Within GGA-PBEsol, Y2Rh4In3 in P-3m1 is found to have a mean density of states in a window of roughly ±0.2 eV centred on E_F of 0.298 states/eV per atom.
tetragonal Ba2BiNbO6 (barium bismuth niobium oxide) in I4/m, No. 87 (keeping the Ba2TlNbO6 lattice) was studied in DD-r2SCANH, where its theoretical bandgap energy equals 3.47 eV. In experiments on Ba2BiNbO6 (double perovskite, R-3), the band gap is 2.8 eV (film, 300 K, UV-vis-NIR absorption).
monoclinic C5Cl3MnO5Sn in P21/c, No. 14 (biaxially strained by +2% in the (001) plane) was studied in rVV10, where its volume equals 19.7 Å³/atom. Experiment gives unstrained C5Cl3MnO5Sn (P21/c) a volume of 20.69 Å³/atom (diffraction).
Within optB88-vdW, Hf2ZrNbS8 in P3m1 is found to have a mean density of states in a window of roughly ±0.4 eV centred on E_F of 0.237 states/eV per atom.
trigonal BrCa2H3 in P-3m1, No. 164 was studied in HSE06+BSE, where its index of refraction at 589 nm (excitons included) equals 2.411.
Within MACE-MPA-0 (machine-learned potential), rhombohedral Bi2Sn3As6 (bismuth tin arsenide) in R3m, No. 160 is found to have a formation energy per atom of -0.02 eV per atom.
Tl2Cu2ZrSe4 in C2/m was studied in r²SCAN, where its volumetric mass density equals 7.360 g/cm³, its average distance from each atom to its closest neighbor equals 2.643 Å, its lattice parameter a equals 14.38 Å, its unit-cell parameter b equals 3.923 Å, its cell parameter along the c axis equals 7.962 Å and its conventional-cell β equals 108.7 °.
Within HSE, monoclinic Y-Ru-Zn compound Y3Ru2Zn4 in C2/m, No. 12 is found to have a formation energy per atom of -0.36 eV per atom.